Simulation summary

As measured, Fe2GeO4 (Fd-3m) has an optical gap of 2.3 eV (spinel, single crystal, approximate, optical absorption edge). According to BEEF-vdW, spinel iron(II) orthogermanate has a theoretical bandgap of 0.00 eV.
According to HLE17, Ba3Gd2P4S16 (No. 60) (on the r2SCAN structure) has a theoretical bandgap of 0.66 eV.
When Zr3N4 (I-43d) is measured, the band gap is 1.6 eV (cubic (c-Zr3N4)). At the rVV10 level, c-trizirconium tetranitride (No. 220) shows a theoretical bandgap of 0.74 eV.
When Ba0.5Sr0.5TiO3 (alloy, Pm-3m) is measured, the optical gap is 3.05 eV (film, spin-coated at 5500 rpm on Si, annealed at 850 C, Tauc plot from reflectance). At the CAM-B3LYP level, BaSrTi2O6 (Fm-3m) (on the r2SCAN structure) shows a theoretical bandgap of 6.34 eV.
Measurements on Tl3TaS4 (I-43m) find a band gap of 2.7 eV (optical absorption edge). At the G₀W₀@r²SCAN level, Tl3TaS4 (No. 217) (on the r2SCAN+rVV10 structure) shows a theoretical bandgap of 3.68 eV.
Experimentally, RuSe2 (Pa-3) has a band gap of 0.9 eV. At the r²SCANh level, cubic ruthenium diselenide (on the r2SCAN structure) shows a theoretical bandgap of 1.10 eV.
According to B3LYP, β-beryllium diiodide (remark: it relaxed far from the starting structure) has a theoretical bandgap of 5.64 eV.
Experimentally, RbSb (P212121) has a band gap of 0.88 eV. At the PBE0 level, RbSb (No. 19) shows a theoretical bandgap of 1.73 eV.
According to HSE, beta-potassium tetrahydridoborate has a theoretical bandgap of 7.42 eV.
Experimentally, Tl4PbTe3 (I4/mcm) has a band gap of 0.19 eV (tetragonal, single crystal, ellipsometry / UV-vis diffuse reflectance). According to rVV10, Tl4PbTe3 (I4/mcm) has a theoretical bandgap of 0.16 eV.
At the GLLB-SC level, tetragonal scheelite bismuth vanadium tetraoxide (on the r2SCAN structure) shows a theoretical bandgap of 3.34 eV.
According to r²SCAN+D3, AlI3 (P21/c) has a theoretical bandgap of 3.51 eV.
Experiment gives BaTiO3 (P4mm) a band gap of 3.23 eV. According to MS2, tetragonal barium metatitanate has a theoretical bandgap of 2.15 eV.
According to rev-vdW-DF2, NaCeP2Se6 (No. 14) has a theoretical bandgap of 0.20 eV.
At the B3LYP level, rock-salt vanadium(II) oxide shows a theoretical bandgap of 3.50 eV.
When CaTe (Fm-3m) is measured, the optical gap is 4.1 eV. At the DD-RSH-CAM with spin-orbit coupling level, rock-salt CaTe (Fm-3m) (on the r2SCAN+rVV10 structure) shows a theoretical bandgap of 2.43 eV.